tetragonal AsGe / DFT (PBE) / average DOS within approximately ±0.4 eV of the Fermi level: 0.316 states/eV per atom
Bi4Sb2Te9 [C2/m] / PET-OMAD-S+D3(BJ) (machine-learned potential) / lowest optical phonon frequency at Γ (imaginary shown as negative): 35.12 1/cm
hexagonal MoRu(11-20) surface [P-6m2, No. 187], 4.2 Å thick film / DFT (PBE) / work function Φ: 4.06 eV
tetragonal Al5CuMoW [P4/mmm, No. 123], substitutional germanium impurity at the aluminum site (next to 6 Al, 2 Cu, 2 Mo and 2 W), x_Ge = 10% / DFT (PBEsol) / average DOS within approximately ±0.4 eV of the Fermi level: 0.248 states/eV per atom
Ag2Li, thin film exposing the (001) face, ~14 Å slab cut parallel to {0001} of the hexagonal parent structure, with Cd occupying the outermost Ag sites / PBE+D3(BJ) / average DOS within approximately ±0.2 eV of the Fermi level: 0.380 states/eV per atom
orthorhombic In2Te5 [Cmc21, No. 36], 2D slab, 1L / HSE06@PBE / calculated Eg: 1.65 eV
Li2MnF4 [Cmmm], neutral Mn vacancy, 28-atom cell / DFT (PBEsol) / net spin magnetization integrated over the cell: 13 Bohr magnetons / maximum local spin moment: 4.134 Bohr magnetons
bcc In(0 0 1) surface, 7.4 Å thick film / DFT (PBEsol) / nearest-neighbor distance averaged over all atoms: 3.190 Å / extent of the slab's atomic coordinates along the surface normal: 5.409 Å / shortest nearest-neighbor distance: 3.187 Å
rhombohedral ordered In0.25Ga0.5Al0.25Sb [R3m, No. 160], neutral aluminum-on-gallium antisite (site 1 of 2), 32-atom simulation cell / DFT (PBEsol) / calculated energy of the lowest unoccupied state relative to the highest occupied state: 0.065 eV
trigonal ordered Cd0.5Zn0.5S(11-20) surface [P3m1, No. 156], 9.8 Å thick film / PBE+D3 / calculated Eg: 2.04 eV
C54 Si2Ti, substitutional vanadium impurity at the titanium site, x_V = 12.5% / DFT (PBEsol) / average DOS within approximately ±0.4 eV of the Fermi level: 0.332 states/eV per atom
monoclinic ordered HfSi0.5Ge0.5O4 [Cm, No. 8] / DFT (r2SCAN) (remark: doubtful) / direction-averaged hole mass mh (harmonic mean): 2.646 m_e
rhombohedral HfO3Sn [R-3, No. 148], 2D slab, layer count 2 / rev-vdW-DF2 / VBM depth below vacuum: 5.21 eV
rhombohedral Bi2Se3 [R-3m, No. 166], 2D slab, layer count 3 / DFT (LDA) / EA: 5.29 eV
cubic AgCdSb [F-43m, No. 216], substitutional silicon impurity at the antimony site, 1/8 substitution / DFT (PBE) / a-axis length: 6.641 Å / ⟨dNN⟩ (dopant site, 4-fold coordination): 2.714 Å / ΔV_atom/V_atom: -1.905 %
Ge9Si [Cm], neutral Ge vacancy (site 4 of 9), 30-atom cell / DFT (r2SCAN) (remark: doubtful) / net spin magnetization integrated over the cell: 0.222 Bohr magnetons / maximum local spin moment: 0.043 Bohr magnetons
tetragonal IK2NO8 [I-4m2, No. 119] / DFT (PBE) (remark: doubtful: the average over energy may be far from the value at the Fermi level itself, and can even change the other way) / average DOS within approximately ±0.4 eV of the Fermi level: 0.635 states/eV per atom
B2 RhY [Pm-3m, No. 221], substitutional iridium impurity at the rhodium site, x_Ir = 25% / DFT (PBEsol) (remark: doubtful: the k-mesh, or the interpolation on it, may be too coarse) / average DOS within approximately ±0.4 eV of the Fermi level: 0.459 states/eV per atom
monoclinic BaO3Te(0 0 1) surface [P21/m, No. 11], 13.5 Å thick film / DFT (LDA) / calculated min. direct gap: 2.835 eV [expt.: bulk BaO3Te (P21/m): smallest direct gap 3.8 eV (powder, diffuse reflectance)]
tetragonal CsF4Sc(1 0 0) surface [I-4m2, No. 119], 12.2 Å thick film / DFT (PBE) / EA: 2.25 eV
In4AlP3Sb2 [R3m] / DFT (PBEsol) / heat of formation: -0.14 eV/atom
orthorhombic Ag3Sb [Pmmn, No. 59], neutral missing antimony atom, 32-atom simulation cell / DFT (PBE) / average outward displacement of the defect's nearest neighbors: -0.084 Å / maximum atomic displacement in the host lattice: 0.167 Å
monoclinic Hf2N6NbZr3 [P2/m, No. 10], neutral missing nitrogen atom (next to 2 Hf, 2 Nb and 2 Zr), 24-atom simulation cell / DFT (PBE) / average DOS within approximately ±0.4 eV of the Fermi level: 0.322 states/eV per atom
TiTaCo6 [P4/mmm] / DFT (PBEsol) / average DOS within approximately ±0.4 eV of the Fermi level: 1.202 states/eV per atom
Na2Ag2Sb4Se7S [Cm] / PW91 (remark: doubtful: it includes the strain energy of another functional's geometry) / heat of formation: -0.43 eV/atom
orthorhombic NiPdSi2(1 0 0) surface [Pmn21, No. 31], 5.1 Å thick film / r2SCAN+rVV10 / E_surf: 1.81 J/m^2
trigonal ordered GaTe0.25Se0.5S0.25 [P3m1, No. 156], neutral hydrogen interstitial, 32-atom simulation cell / PBE+D3(BJ) / maximum atomic displacement in the host lattice: 0.392 Å
rhombohedral BiI3 / DFT (LDA) / calculated min. direct gap: 2.216 eV [expt.: smallest direct gap 1.96 eV (single crystal, spectroscopic ellipsometry)]
pyrite-type Se2Zn(1 1 0) surface [Pa-3, No. 205], 4.4 Å thick film / MACE-MPA-0+D3(BJ) (machine-learned potential) / E_surf: 0.48 J/m^2
Cs2Pd3S4 [Fmmm] / DFT (PBEsol) / Debye temperature from elastic constants: 156.3 K
monoclinic ordered Zr0.5Ti0.5Se0.5S2.5 [Pm, No. 6] / PBE+D3(BJ) / calculated min. direct gap: 0.657 eV
tetragonal AlAs3In2 [I-4m2, No. 119] / DFT (LDA) (remark: doubtful: it includes the strain energy of another functional's geometry) / heat of formation: -0.26 eV/atom